First-principles data

As3Ga2In2Sb [R3m] by PET-OMat-S (machine-learned potential) (remark: without LO-TO splitting) → ω_max(Γ) 236 1/cm
C5Si3 [P-43m] by rSCAN (remark: without LO-TO splitting) → ω_max(Γ) 917 1/cm
rhombohedral sodium niobate [R3c] by DFT (r2SCAN) (remark: without LO-TO splitting) → ω_max(Γ) 917 1/cm
cubic perovskite STO by PET-MAD-S 1.6 (machine-learned potential) (remark: without LO-TO splitting) → ω_max(Γ) 522 1/cm; vs experiment: highest zone-centre phonon = 544 cm⁻¹ (cubic perovskite, single crystal, 300 K, infrared ellipsometry)